Simulation summary

Compound; Symmetry; Case; Functional; Remark; Highest Γ-point phonon frequency [cm⁻¹]; experimental value
molybdenum vanadium nitride MoV2N; P4/nmm; -; DFT (r2SCAN); without LO-TO splitting; 542; -
In3GaP3Sb; R3m; -; MACE-MPA-0 (machine-learned potential); without LO-TO splitting; 333; -
B2AsN; P-4m2; under biaxial strain of +0.5% in the (001) plane; DFT (LDA); without LO-TO splitting; 845; -
barium beryllium nitride Ba2BeN2; I4/mmm; -; PBEsol+D3(BJ); without LO-TO splitting; 1211; -
silver cadmium aluminum telluride AgCd2AlTe4; I-42m; 3 GPa; DFT (r2SCAN); without LO-TO splitting; 323; -
SrNbP2O8; C2/m; -; SevenNet-0 (machine-learned potential); without LO-TO splitting; 1104; -
ZnSnBi2; I-42d; -; PET-OMat-S (machine-learned potential); without LO-TO splitting; 160; -
vanadium ruthenium cobalt silicide VRuCoSi3; R3m; under biaxial strain of -2% in the (0001) plane; SevenNet-0 (machine-learned potential); without LO-TO splitting; 315; -
CuAg; Fd-3m; -; DFT (PBEsol); without LO-TO splitting; 261; -
Pd-Al compound PdAl2; P-62m; -; DFT (PBEsol); without LO-TO splitting; 362; -
Ta-Nb-Ti compound TaNbTi; Imma; constrained to the TaNbMn lattice; hybrid DFT (HSE06); "doubtful: it relaxed to a cell whose proportions differ from the given one's by over 8%; without LO-TO splitting"; 383; -
Sc-Ni-Au compound ScNi4Au; F-43m; -; DFT (PBEsol); without LO-TO splitting; 370; -
Li-Ta-Ir-In compound LiTaIrIn; F-43m; -; DFT (PBEsol); without LO-TO splitting; 410; -
zirconium trisulfide; P2_1/m; +2% [100] uniaxial strain; PET-OMat-S+D3(BJ) (machine-learned potential); without LO-TO splitting; 516; unstrained ZrS3 (P21/m): highest zone-centre phonon 530 cm⁻¹ (Raman)
1T-Li2NiO2; -; -; hybrid DFT (HSE06); without LO-TO splitting; 600; -
TiIr7; Fm-3m; +1% biaxial strain in the (001) plane; DFT (r2SCAN); without LO-TO splitting; 207; -